1. trigonal Ni3PtSi2 [#164]: PBE volume 11.9 Å^3/atom
2. cubic AlAgCs2H6 [#225]: SevenNet-l3i5 (machine-learned potential) volume 15.6 Å^3/atom
3. tetragonal barium metatitanate [#99]: rigid-ion Morse (force field) (remark: doubtful) volume 12.8 Å^3/atom [experiment: volume = 12.81 Å³/atom (298 K, diffraction)]
4. Ti2Al3 [R-3m]: PET-OMat-S (machine-learned potential) stiffness matrix element C11 82.34 GPa, stiffness matrix element C12 158.5 GPa, stiffness matrix element C13 39.68 GPa, stiffness matrix element C33 235.9 GPa, stiffness matrix element C44 6.43 GPa
5. monoclinic CuNiLi2O4 [#10]: PBE electronic DOS in a window of about ±0.2 eV centered on the Fermi energy 0.149 states/eV per atom
6. TaMoSe4 [P-6m2]: PBE+D3(BJ) volume 20.5 Å^3/atom
7. trigonal Sn3Cu2Ni6Pd [#164], 6 GPa: PBE volume 13.2 Å^3/atom
8. tetragonal Zn5V4 [#139], +1.6% biaxial strain in (001), no Poisson relaxation: MACE-MPA-0 (machine-learned potential) E(ε) − E(0) 5.522 meV atom⁻¹, average of the two in-plane principal stresses (tension taken as positive) 3.810 GPa
9. NbAs [P63/mmc]: WC volume 17.2 Å^3/atom [experiment: NbAs (I41md): volume = 17.39 Å³/atom (diffraction)]
10. hexagonal PtMo [#187], -1% equibiaxial strain in (0001): PET-OMat-S (machine-learned potential) (remark: without LO-TO splitting) ω_max(Γ) 206 cm-1
11. β-trisilicon tetranitride [#176], +1% strain applied along the [0001] axis: GFN1-xTB (tight binding) volume 11.4 Å^3/atom [experiment: unstrained Si3N4 (P63/m): volume = 10.39 Å³/atom (150 K, diffraction)]
12. TiMoN [I41md], -1.2% uniaxial strain along [100]: SCAN electronic DOS in a window of about ±0.2 eV centered on the Fermi energy 0.771 states/eV per atom